Computed values

Within DFT-LDA, ordered Si0.5Ge0.25Sn0.25 (P-4m2) (-1% uniaxial strain along [001]) is found to have a lowest zone-centre optic mode frequency (negative when imaginary) of 68.25 cm⁻¹.
zincblende GaSb (F-43m) was studied in SevenNet-l3i5 (machine-learned potential), where its Vickers hardness H_V from an empirical formula equals 2.564 GPa, its longitudinal wave velocity of the polycrystalline aggregate equals 2.950 km/s, its polycrystalline transverse sound velocity equals 1.770 km/s and its Θ_D (elastic) equals 189.0 K. In experiments on GaSb (F-43m), the hardness is 450 kgf/mm² (zincblende), the longitudinal speed of sound is 4.3 km/s, the transverse speed of sound is 2.52 km/s and the Debye temperature is 265 K.
Sr2SnPbO6 (Pmm2) (on the lattice of Sr2SnTiO6) was studied in DFT (PBEsol), where its average nearest-neighbor distance equals 2.106 Å and its average of the 6 shortest interatomic distances from the Pb site equals 2.022 Å.
Fe2PtCo (I4/mmm) was studied in DFT (PBEsol), where its N(E) within ~0.2 eV of E_F equals 1.032 states/eV per atom, its average Fermi velocity equals 3.187 10⁵ m/s, its DOS spin polarization near E_F equals -39.45 % and its largest local magnetic moment (spin contribution) equals 2.632 μ_B.
Within SevenNet-0 (machine-learned potential), Ba2HfPbO6 (P4/mmm) (remark: without LO-TO splitting) is found to have a highest phonon wavenumber at q = 0 (without LO–TO splitting) of 660 cm⁻¹.
Within HSE06@PBE, La2TaAsO8 (Cm) is found to have a calculated lowest direct bandgap of 4.623 eV.
Pb3S2Se (P-3m1) (+1.6% biaxial strain in the (0001) plane) was studied in mBJ, where its calculated lowest direct bandgap equals 0.881 eV.
HfNi2 (Immm) (on the lattice of VNi2) was studied in DFT (PBEsol), where its N(E) within ~0.2 eV of E_F equals 0.583 states/eV per atom and its average Fermi velocity equals 4.587 10⁵ m/s.
Within RPBE, Ca2ZrSnO6 (Amm2) (remark: doubtful) is found to have a hole conductivity effective mass (directional harmonic mean) of 1.642 mₑ.
Within DFT (PBEsol), Mg2CoZnO4 (P4mm) (remark: not the ground state) is found to have a total magnetic moment per atom of 0.36 μB/atom.
Within DFT (PBE), Na6SiTe (P-6m2) is found to have an average volume per atom of 29.3 Å3/atom.
Within DFT (PBEsol), rhombohedral AgTaO3 (R3c) is found to have an E_f of -2.03 eV/atom.
B2 CoGa (Pm-3m) was studied in DFT-LDA, where its N(E) within ~0.2 eV of E_F equals 0.604 states/eV per atom and its average Fermi velocity equals 2.813 10⁵ m/s.
Within DFT (PBE), Pb2ZrSnO6 (Amm2) (-2% biaxial strain in the (001) plane) is found to have an electron band mass of 0.34 mₑ.
CdMnSSe (Cm) was studied in DFT (PBEsol), where its average volume per atom equals 24.1 Å3/atom.
Within DFT (PBEsol), IrMoNi2Si4 (Pm) is found to have an average volume per atom of 13.0 Å3/atom.
ZrSiO (P4/nmm) was studied in MACE-MPA-0 (machine-learned potential), where its Voigt–Reuss–Hill shear modulus equals 111.3 GPa, its Young's modulus E in the Hill approximation equals 284.1 GPa, its c11 equals 333.5 GPa, its c12 equals 178.4 GPa, its c13 equals 113.8 GPa and its c33 equals 429.3 GPa.
Ba2ZrSnO6 (P4/mmm) was studied in SevenNet-l3i5 (machine-learned potential) (remark: without LO-TO splitting), where its highest phonon wavenumber at q = 0 (without LO–TO splitting) equals 725 cm⁻¹.
PbSiCSn (R3m) was studied in PET-OMAD-S (machine-learned potential) (remark: doubtful: it includes the strain energy of another functional's geometry), where its E_f equals 0.46 eV/atom.
Within SevenNet-l3i5 (machine-learned potential), Rh3Ge2Se2 (R-3m) is found to have a lowest zone-centre optic mode frequency (negative when imaginary) of -106.0 cm⁻¹.
ordered SnS0.5Se0.5 (P3m1) was studied in WC (remark: without LO-TO splitting), where its highest phonon wavenumber at q = 0 (without LO–TO splitting) equals 213 cm⁻¹.
Ca2CdGe (Fmmm) was studied in DFT (PBE), where its average volume per atom equals 25.6 Å3/atom.
AlB2 (P6/mmm) was studied in MACE-MPA-0 (machine-learned potential) (remark: without LO-TO splitting), where its highest phonon wavenumber at q = 0 (without LO–TO splitting) equals 637 cm⁻¹. In experiments on it, the highest zone-centre phonon is 980 cm⁻¹ (hexagonal AlB2-type, Raman scattering).
Within rSCAN, RuSi2 (Fm-3m) (on the lattice of CoSi2) is found to have a N(E) within ~0.2 eV of E_F of 0.552 states/eV per atom and an average Fermi velocity of 6.989 10⁵ m/s.
Within DFT-LDA, LiSbS2 (C2/c) (+0.8% uniaxial strain along [010]) (remark: doubtful) is found to have an average volume per atom of 19.3 Å3/atom.
Zn2SnGeO6 (R3) was studied in DFT (r2SCAN) (remark: doubtful: it includes the strain energy of another functional's geometry), where its E_f equals -1.76 eV/atom.
Within optB88-vdW, FeIr3 (Pm-3m) (remark: not the ground state) is found to have a N(E) within ~0.2 eV of E_F of 1.330 states/eV per atom, a DOS spin polarization near E_F of 29.74 %, a Voigt–Reuss–Hill shear modulus of 154.8 GPa, a Young's modulus E in the Hill approximation of 390.1 GPa, a c11 of 426.4 GPa and a c12 of 193.2 GPa.
Within vdW-DF-cx, TiHf2NbO8 (P2) (-1.5% uniaxial strain along [010]) is found to have a largest local magnetic moment (spin contribution) of 0.404 μ_B.
CoNi3 (R-3m) (+1.5% biaxial strain in the (0001) plane) was studied in DFT (PBEsol), where its a-axis length equals 2.482 Å, its c-axis lattice parameter equals 23.87 Å, its ρ_calc equals 9.197 g/cm³, its average nearest-neighbor distance equals 2.446 Å, its minimum first-shell coordination distance d_min of Ni equals 2.440 Å and its d_max from Ni to its first coordination shell equals 2.482 Å.
MnSe (Pmc21) (-1% uniaxial strain along [100]) was studied in DFT-LDA, where its average volume per atom equals 21.5 Å3/atom. Experiment gives unstrained MnSe (P63mc) a volume of 24.70 Å³/atom (diffraction).
Within DFT (PBEsol), KLaHf2O6 (I-42m) (+3% uniaxial strain along [001]) is found to have a ⟨ε_⊥⟩ of -0.852 %.
R8 Si (R-3) (+1% biaxial strain in the (0001) plane) was studied in DFT (r2SCAN) (remark: doubtful: the gap is so narrow that the bands may be crossed or inverted), where its calculated lowest direct bandgap equals 1.226 eV. Experimentally, unstrained Si (phase not stated) has a smallest direct gap of 3.4 eV (4 K).